DFT results

crystal; symmetry; method; bulk modulus B [GPa]; experimental value
Ba3 Ga1 Zn1; Cmcm, No. 63; r²SCAN+rVV10; 17; -
thortveitite (scandium disilicate); C2/m, No. 12; r²SCAN; 173; -
Er6Cu16Al7; Fm-3m; r²SCAN; 106; -
Ge1 Li2 Pt3; P4332, No. 212; r²SCAN; 135; -
Nb1 Si1 Zr1; I4/mmm, No. 139; r²SCAN; 156; -
Sc5 Te3; P63/mcm, No. 193; r²SCAN; 74; -
Cu1 K4 O6 Te1; P-1, No. 2; r²SCAN+U; 55; -
B1 S3 Tl1; P21/c, No. 14; r²SCAN; 22; -
Ge2 Ni1 Y1; Cmcm, No. 63; r²SCAN+rVV10; 113; -
K1 Li3 O4 Ti1; P-1, No. 2; r²SCAN; 67; -
TaWB2; Amm2; r²SCAN; 330; Ta0.5W0.5B (alloy, Cmcm): bulk modulus 337 GPa (radial X-ray diffraction in a diamond-anvil cell)
Hf2AlC MAX phase; P63/mmc, No. 194; r²SCAN; 145; -
Mo1 Ni1 Ti3; Cmcm, No. 63; r²SCAN; 159; -
Cs1 In5 S8; C2/m, No. 12; r²SCAN+rVV10; 49; -
CdHfO3; R-3; r²SCAN; 157; -
Co1 Fe1 Si1; Pnma, No. 62; r²SCAN; 187; -
Hf5 Mg1 N6; C2/m, No. 12; r²SCAN; 261; -
S1 Se5 W3; C2/m, No. 12; r²SCAN+rVV10; 53; -
Ba3Ga3N5; C2/c; r²SCAN+rVV10; 89; -
Li4Hg3Pb; P4/mmm; r²SCAN+rVV10; 39; -
In2 Mg4 N1; I41/amd, No. 141; r²SCAN; 66; -
Bi3Mo2SbO12; P1; r²SCAN; 46; -
Mg1 S3 Zn2; Cmc21, No. 36; r²SCAN+rVV10; 74; -
Ni1 Sn3 Y3; C2/m, No. 12; r²SCAN+rVV10; 81; -